DFT results

PET-OMat-S (machine-learned potential) gives Zr replacing Ca (Zr_Ca) in ordered Ba0.5Sr0.25Ca0.25 (space group Cm) (1 in 9) a ΔE_sub of 2.13 eV.

DFT-PBEsol gives a film, in (110) orientation, of Pt3Pd2 (about 8 Å thick ({100} on the underlying cubic axes), with Ni for the outermost Pd) a magnetic moment per atom of 0.33 μB per atom.

MS0 predicts that the neutral Ag self-interstitial (Ag_i) in CaLa2Ag6 (space group P6/mmm) (27-atom cell) has a density of states within about 0.4 eV of the Fermi energy of 0.609 states/eV per atom.

BEEF-vdW gives Ag3Te2 (space group P-421m) a density of states within about 0.2 eV of the Fermi energy of 0.735 states/eV per atom.

DFT-HSE06 predicts that MgBeSnPbAs4 (space group I-4) has a cell volume per atom of 25.3 Å³ per atom.

SevenNet-0 (machine-learned potential) gives Sc6SiTe5 (space group C2/m) a formation energy per atom of -1.19 eV/atom.

r2SCAN+D3(BJ) predicts that the (11-20) surface of Hf4C2SiGe (space group P-6m2) (4.9 Å film) has a work function of 3.30 eV.

DFT-HSE06 gives a neutral Au-on-Ag antisite (site 7 of 8) in AuAg8In3 (space group P3m1) (48-atom cell, from the pure elements) (remark: doubtful: it includes the strain energy of another functional's geometry) a ΔEf of -0.17 eV.

DFT-PBEsol gives Ni5PdSi3 (space group Amm2) a calculated bandgap of 0.00 eV.

DFT-PBEsol gives SrSbS2I (space group P21/m) a calculated Eg^dir of 2.070 eV.

r2SCAN+SOC predicts that Te replacing As (Te_As) (site 3 of 3) in Ga5AlAs3Sb3 (space group Cm) (1 in 9) (remark: doubtful: it includes the strain energy of another functional's geometry) has a ΔE_sub of 0.98 eV.

r2SCAN-L predicts that CdIn5Ga2As6Sb2 (space group P1) (close pair) (remark: doubtful: it includes the strain energy of another functional's geometry) has an energy change ΔE on forming the pair from isolated defects of 0.061 eV.

DFT (LDA) gives Ba2SrCaTe4 (space group P2/m) (remark: doubtful) a me* of 0.37 m0.

DFT-r2SCAN gives a neutral Hf vacancy (V_Hf) in ScHfN (space group P3m1) (27-atom cell, from the pure elements) a ΔEf of 3.26 eV.

r2SCAN+rVV10 gives Mg2Cd3Se3Te2 (space group R3m) a formation energy per atom of -0.88 eV/atom.

DFT-HSE06 gives wolframite-type scandium tantalate a mean bond length at the Sc site for 8-fold coordination of 2.396 Å.

DFT-HSE06 predicts that ZrTiSi (space group I4/mmm) (remark: doubtful: it includes the strain energy of another functional's geometry) has a formation energy per atom of -0.83 eV/atom.

DFT (LDA) gives Si replacing Ge (Si_Ge) in GaGeSb (space group P-3m1) (1 in 8) (remark: doubtful: it includes the strain energy of another functional's geometry) a ΔE_sub of 0.19 eV.

DFT-r2SCAN predicts that Na2Li3RuO4 (space group C2) has a mh* (harmonic average over directions) of 2.328 m0, a maximum site-projected spin moment of 2.247 μ_B and a formation energy referenced to the C2/m phases of Li5RuO4 and Na5RuO4 of 39.57 meV/atom.

vdW-DF-cx gives Ni substituting for Ag (next to 4 Ag and 8 Au) in Au2Ag3 (space group I4/mmm) (1 in 15) (remark: doubtful: it includes the strain energy of another functional's geometry) a ΔE_sub of 0.73 eV.

DFT-r2SCAN predicts that Co replacing C (Co_C) in CN (space group Pnnm) (1 in 16) has a calculated electronic gap between occupied and empty levels of 0.749 eV.

PET-OMat-S (machine-learned potential) gives Eu2PBr (space group R-3m) a cell volume per atom of 29.4 Å³ per atom. In experiments on it, the volume is 30.39 Å³/atom (diffraction).

DFT-HSE06 gives a film, in (110) orientation, of Pd2AgGa (about 8 Å thick, with Li for the outermost Ag) a calculated bandgap of 0.00 eV.

HISS gives a NbW2Ge2Si4(110) slab (space group I4mm) (6.9 Å film) a density of states within about 0.2 eV of the Fermi energy of 0.470 states/eV per atom.

DFT (LDA) gives CuHfNS (space group R-3m) (remark: doubtful: it includes the strain energy of another functional's geometry) a formation energy per atom of -1.34 eV/atom.

TASK predicts that ordered Sn0.125Ge0.25Si0.625 (space group I-42m) has a me* of 0.29 m0.

DFT-r2SCAN predicts that an IrPTe(001) slab (space group P213) (12.0 Å film) has a specific surface energy of 1.20 J/m2.

DFT-PBEsol predicts that CsHgInCl6 (space group P312) has a lowest Γ-point phonon frequency excluding acoustic modes (imaginary reported as negative) of 35.63 1/cm.

r2SCAN+SOC predicts that Hf substituting for Y in YAlGe (space group I4/mmm) (1 in 10) (remark: doubtful: it includes the strain energy of another functional's geometry) has a ΔE_sub of 0.98 eV.

DFT-PBEsol gives CuAg3Si2S2Se4 (space group P1) a me* of 0.13 m0.

DFT-HSE06 predicts that the neutral N self-interstitial (N_i) in Zr3Mo3N4 (space group R32) (40-atom cell) has a density of states within about 0.4 eV of the Fermi energy of 0.342 states/eV per atom.

EAM (force field) predicts that Co2PdNi3 (space group C2/m) has a lowest Γ-point phonon frequency excluding acoustic modes (imaginary reported as negative) of 114.4 1/cm.